Computed values

Mg3PSb (No. 67) by DFT-PBEsol => ρ 3.084 g cm⁻³, mean nearest-neighbour distance 2.623 Å, a-axis length 8.142 Å, unit-cell parameter b 9.533 Å, length of lattice vector c 6.261 Å, average distance between Sb and its 6 nearest neighbours 2.895 Å
Ge2SiN4 (No. 6) by DFT-PBEsol => V/N 11.7 Å3/atom
rock-salt VO (Fm-3m), Mo substituting for V, 1 in 16 by DFT-PBEsol => a-axis length 4.147 Å, average bond length at the dopant site (6 nearest neighbors) 2.143 Å, per-atom volume change ΔV/V_0 1.208 %
YAuTi2O6 (No. 31) by MACE-MPA-0 (machine-learned potential) => formation enthalpy -2.72 eV per atom
LiPdAl2 (Fm-3m), Ag substituting for Li, 1 in 8 by BLYP (remark: doubtful) => substitution energy E_sub 1.14 eV
Y2AlSnGe2 (No. 12) by PET-MAD-S 1.6 (machine-learned potential) => V/N 21.9 Å3/atom
Ca6As2I2ClBr3 (No. 115) by DFT-PBEsol => formation enthalpy -1.81 eV per atom
AuAg(10-10) surface (No. 166), 4.2 Å thick film by DFT-PBE => work function φ 4.84 eV
SiO2 (C2), neutral Si vacancy (site 2 of 3), 24-atom cell by DFT-PBE => total magnetization of the cell 4.001 μB, largest atomic spin magnetic moment 0.691 μB
1T-platinum(IV) selenide (No. 164) by LDA (VWN) => density of states within about 0.2 eV of the Fermi energy 0.252 states/eV per atom, average Fermi velocity 4.858 10⁵ m/s
carborundum(11-20) surface (No. 187), 9.3 Å thick film by DFT-PBE => conduction band minimum below the vacuum level 4.30 eV; vs lab value: SiC (4H, P63mc): electron affinity 3.6 eV (300 K)
Re4As6S3 (No. 160) by DFT-PBEsol (remark: doubtful) => density of states within about 0.4 eV of the Fermi energy 0.097 states/eV per atom
Co3Pt2Ni3 (P-4m2), under +0.8% of biaxial strain in the (001) plane by DFT (LDA) => a-axis length 3.598 Å, length of lattice vector c 7.059 Å
tin(IV) oxide (No. 152) by DFT-PBEsol => calculated smallest direct gap 1.736 eV; vs lab value: SnO2 (P42/mnm): band gap 3.6 eV (bulk)
Al2PAs (R3m), (11-20) surface, 5.9 Å film by DFT (r2SCAN) => ionization energy 5.67 eV
InAlSSe, sheet by DFT-PBEsol => average in-plane Young's modulus of the sheet 63.29 N/m
Sn2S3Se (No. 8), sheet, thickness 1 layer by PET-OMAD-S+D3(BJ) (machine-learned potential) => formation enthalpy -0.41 eV per atom
ZrS2 (P21/c), (010) surface, 6.3 Å film by DFT-PBEsol => mean nearest-neighbour distance 2.415 Å, film thickness (nucleus to nucleus) 4.994 Å, minimum interatomic distance 2.347 Å
PbSnSSe(11-20) surface (No. 160), 8.5 Å thick film by DFT-PBE => mean nearest-neighbour distance 2.718 Å, film thickness (nucleus to nucleus) 6.638 Å, minimum interatomic distance 2.639 Å
W2Mo2S7Se (No. 6), neutral W antisite on the Mo site (next to 6 S), 24-atom host supercell by PBE+D3(BJ) => mean outward relaxation of the nearest neighbours around the defect 0.001 Å, largest displacement of a host atom 0.006 Å
GeCSi4 (No. 20) by PET-OMAD-S (machine-learned potential) => polycrystalline transverse sound velocity 4.636 km/s, Debye temperature Θ_D from the average sound velocity 603.5 K
Ge4BiSb3Te10 (Pm) by DFT (r2SCAN) (remark: doubtful: the k-mesh, or the interpolation on it, may be too coarse) => ΔE_mix vs. Cm Ge2Sb2Te5 and Cm Ge2Bi2Te5 2.092 meV/atom
tetragonal CuZr2(001) surface, 22.1 Å thick film by DFT-PBEsol => work function φ 4.01 eV
Cd2V2O7 (C2/m), (110) surface, 11.1 Å film by PBE0 => calculated energy gap 4.91 eV
Ni (Fm-3m), (001) surface, 3.5 Å film by DFT (LDA) => density of states within about 0.2 eV of the Fermi energy 1.683 states/eV per atom, spin polarisation near the Fermi level -78.91 %, largest atomic spin magnetic moment 0.717 μB
CaHfIrZn(110) surface (No. 216), 9.4 Å thick film by DFT-PBEsol => mean nearest-neighbour distance 2.698 Å, film thickness (nucleus to nucleus) 8.801 Å, minimum interatomic distance 2.609 Å
GaBP2 (P3m1), (11-20) surface, 7.0 Å film by MACE-MPA-0 (machine-learned potential) => γ_surf 0.38 J/m^2
Al3InPAs3 (No. 25) by DFT-PBEsol => V/N 23.7 Å3/atom
HfTiN (Pmn21), (100) surface, 4.7 Å film by DFT-PBE => work function φ 3.48 eV
MnBiSbTe4, neutral missing Te atom (next to 3 Mn and 3 Sb) in a sheet, 28-atom host supercell by DFT-PBEsol (remark: doubtful: the moment doesn't fit the electron count, so bands are partly filled on this k-mesh) => total magnetization of the cell 19.56 μB, largest atomic spin magnetic moment 4.015 μB
MgZn2O3 (No. 4) by revPBE+D3(BJ) => calculated widest gap in the density of states around E_F 1.413 eV, calculated energy gap between occupied and unoccupied states 1.413 eV; vs lab value: MgZn2O3 (alloy, P63mc): band gap 3.99 eV (film, optical transmission)
manganese diboride (No. 191) by r2SCAN+rVV10 (remark: not the ground state; doubtful) => V/N 7.8 Å3/atom; vs lab value: volume 7.93 Å³/atom (diffraction)